First-principles data

GaAlSb2 in R3m (-1.2% biaxial strain in the (0001) plane) was studied in DFT-PBEsol, where its volume per atom equals 28 Å3/atom.
CaMnSi in No. 129 (+0.75% uniaxial deformation along [001]) was studied in MACE-MPA-0 (machine-learned potential) (remark: doubtful: it relaxed to a cell whose proportions differ from the given one's by over 8%), where its volume per atom equals 21 Å3/atom. In the lab, unstrained CaMnSi (P4/nmm) shows a volume of 20.82 Å³/atom (diffraction).
Y₂Co₁₂Ge₇ in No. 174 was studied in DFT-PBE, where its largest atomic spin magnetic moment equals 0.700 μ_B.
ordered W₀.₅Mo₀.₅S₂ in No. 160 (biaxially strained by +1.5% in the (0001) plane) was studied in PBE+D3(BJ), where its volume per atom equals 18 Å3/atom.
Ni₂B in No. 140 (+2% biaxial strain in (110), no Poisson relaxation) was studied in DFT-PBE, where its average nearest-neighbor distance equals 2.153 Å, its minimum first-shell coordination distance d_min of B equals 2.144 Å and its longest B–neighbour distance in the first coordination sphere equals 2.175 Å.
ordered TiGa₀.₂₅Al₀.₇₅ in No. 47 (biaxially strained by +1.5% in the (010) plane) was studied in DFT-r2SCAN, where its N(EF) equals 0.777 states/eV per atom.
A sheet of Hf3SSe5 was studied in revTPSS, where its IP equals 5.6 eV.
Within vdW-DF2, Cd2ZnTe3 in I-4m2 is found to have a bulk modulus B0 of 30 GPa.
Y3TlZnP4 in P-43m was studied in DFT-PBE, where its volume per atom equals 30 Å3/atom.
Within DFT (LDA), hexagonal YFeO₃ in No. 194 (biaxially strained by +1.5% in the (0001) plane) (remark: not the ground state) is found to have an average DOS within approximately ±0.2 eV of the Fermi level of 0.750 states/eV per atom, a near-EF spin polarization of -65.75 % and a largest atomic spin magnetic moment of 2.786 μ_B.
Within DFT-PBE, HfZrS₂Se₂ in No. 8 is found to have a calculated smallest direct gap of 0.495 eV.
ScAlO₃ in No. 167 (at p = 10 GPa) was studied in DFT-r2SCAN, where its volume per atom equals 9 Å3/atom. Experimentally, ScAlO3 (Pnma) at ambient pressure has a volume of 9.30 Å³/atom (293 K, diffraction).
CoPdCu in P-3m1 (+1.5% biaxial strain in the (0001) plane, other dimensions held) was studied in WC, where its calculated bandgap energy equals 0.0 eV.
Within DFT-PBEsol, AgInAsCl in No. 156 (+2% biaxial strain in (0001), no Poisson relaxation) is found to have a strain energy per atom of 6.857 meV atom⁻¹ and an average of the two in-plane principal stresses (tension taken as positive) of 1.917 GPa.
Within DFT-r2SCAN, RhIrAl₂ in No. 123 is found to have an E_f of -1.1 eV/atom.
Within DFT-PBE, La2MnAlO6 in P4/mmm is found to have an average DOS within approximately ±0.2 eV of the Fermi level of 0.209 states/eV per atom and a largest atomic spin magnetic moment of 2.674 μ_B.
VMnP in No. 129 (biaxially strained by +1% in the (110) plane) was studied in DFT-PBE, where its unit cell dimension a equals 3.471 Å, its length of lattice vector c equals 6.123 Å, its theoretical density equals 6.160 g/cm^3, its average nearest-neighbor distance equals 2.380 Å, its minimum first-shell coordination distance d_min of V equals 2.424 Å and its longest V–neighbour distance in the first coordination sphere equals 2.727 Å.
Within MACE-MPA-0 (machine-learned potential), Ti₃Co₃Ge₂Si in No. 174 is found to have an elastic stiffness c44 of 106.7 GPa, a Poisson's ratio (Hill) of 0.324, a polycrystalline P-wave velocity of 6.412 km/s, a vt (polycrystal) of 3.270 km/s and a θD from the mean sound velocity of 457.6 K.
β-SrSi₂ was studied in DFT-PBEsol, where its unit cell dimension a equals 4.398 Å, its length of lattice vector c equals 13.76 Å, its theoretical density equals 3.589 g/cm^3, its average nearest-neighbor distance equals 2.605 Å, its minimum first-shell coordination distance d_min of Si equals 2.324 Å and its longest Si–neighbour distance in the first coordination sphere equals 2.466 Å. When it is measured, a = 4.438, c = 13.83 Å (α-ThSi2 type, high-pressure high-temperature synthesised form, X-ray diffraction) and the density is 3.51 g/cm³ (α-ThSi2 type, high-pressure high-temperature synthesised form, X-ray diffraction).
NaBiO₃ in No. 161 was studied in DFT (LDA), where its electron effective mass m* equals 0.51 m₀.
Within DFT-PBEsol, AgAlS₂ in No. 156 (-1% uniaxial deformation along [11̄00]) is found to have a lowest optical phonon frequency at Γ (imaginary shown as negative) of 45.47 cm-1, a mean electronic dielectric constant ε∞ of 8.101 and an isotropically averaged refractive index n(λ → ∞) of 2.846. Experimentally, unstrained AgAlS2 (chalcopyrite, I-42d) has a refractive index of 2.3.
Within DFT-PBEsol, ordered Ga₀.₂Al₀.₈Sb in No. 44 (biaxially strained by +1.5% in the (100) plane) is found to have a strain energy per atom of 4.354 meV atom⁻¹ and an average of the two in-plane principal stresses (tension taken as positive) of 1.591 GPa.
BN in No. 42 (biaxially strained by +2.4% in the (010) plane) was studied in GFN1-xTB (tight binding), where its lowest optical phonon frequency at Γ (imaginary shown as negative) equals 654.9 cm-1.
Within DFT-PBEsol, ordered Ga₁.₅Al₀.₅O₃ in No. 8 (-2% uniaxial deformation along [010]) is found to have a calculated bandgap energy of 2.8 eV. Measurements on Ga1.5Al0.5O3 (alloy, monoclinic beta, C2/m) find a band gap of 5.15 eV (film, XPS energy loss onset).